First-principles data

crystal & space group & system & theory & mean atomic volume [Å3/atom] & lab value \\
\hline
orthorhombic TiNbSi₄ (titanium niobium silicide) & F222, #22 & - & PET-OMAD-S (machine-learned potential) & 14.1 & - \\
MoSi2-type Hf2Cu & I4/mmm & - & vdW-DF-C09 & 18.0 & volume 18.64 Å³/atom (diffraction) \\
cubic LiV₂O₄ (lithium vanadium oxide) & Fd3̄m, #227 & starting space group Imma & vdW-DF & 10.6 & volume 10.00 Å³/atom (295 K, diffraction) \\
cubic K₂CuBiBr₆ (potassium copper bismuth bromide) & Fm3̄m, #225 & - & MACE-MPA-0+D3(BJ) (machine-learned potential) & 32.4 & - \\
rhombohedral Nb₄Cr₂Zn₇ intermetallic & R3̄m, #166 & - & PBE & 14.8 & - \\
tetragonal Ba₂ZrTiO₆ (barium zirconium titanium oxide) & P4/mmm, #123 & uniaxial strain ε = +1.5% along [110] & PBEsol & 13.7 & - \\
high quartz (silicon(IV) oxide) & - & uniaxial strain ε = +1% along [0001] & BKS (force field) & 13.8 & unstrained SiO2 (P6222): volume 13.23 Å³/atom (diffraction) \\
trigonal Pb₃SiC₂ & P3m1, #156 & 3 GPa & AM05 & 19.5 & - \\